Simulation summary

[PBEsol, from the optical spectrum] Ni2SiP (Pmn21), wavelength: 633, thickness: 10: free-carrier plasma frequency ωp = 4.89 eV
[r2SCAN+rVV10] BeAl2Te4 (I-42m): crystallographic density Dx = 4.72 g/cc, cohesive energy Ec = 3.57 eV atom⁻¹
[HSE06] ordered Hg0.5Cd0.5Se2C2N2 (I-4): theoretical direct gap Eg^dir = 3.48 eV
[r²SCAN] NaSrSb (Pnma): conduction-band effective mass = 0.45 m₀
[HSE06] PbThF6 (P-6m2): theoretical VBM–CBM gap = 5.81 eV
[r2SCAN+rVV10] PdPtP4 (P2_1/c): total (electronic + ionic) dielectric constant = 24.7
[r²SCAN] YSbTe4 (P4/nmm), wavelength: 850, thickness: 10: CIELAB chroma C*ab = 14, fraction of incident solar radiation absorbed by a flat surface = 33 %, T_vis (daylight, 10 nm thick film) = 53 %, width of the spectral range with hyperbolic behavior = 0.92 eV, reflectance difference between polarizations at 850 nm = 50 points
[r2SCAN+D4, at 0 K, by one route] WOBr4 (tungsten(VI) oxytetrabromide) (I4): spontaneous polarisation = 20.5 μC/cm²
[r²SCAN] Ho2AlGe2 (P4/mbm) (remark: 4f moments left out): net magnetization = 0.00 μ_B/atom
[r2SCAN+U] Li3Ni5FeO9 (C2/m): E_form = -1.50 eV atom⁻¹
[r²SCAN] cubic cesium lead trifluoride: volume = 22.6 A^3/atom; vs experiment: volume = 21.77 Å³/atom (diffraction)
[optB86b-vdW] ordered Sr0.5Ca0.5HF (P2_1/m): E_form = -2.34 eV atom⁻¹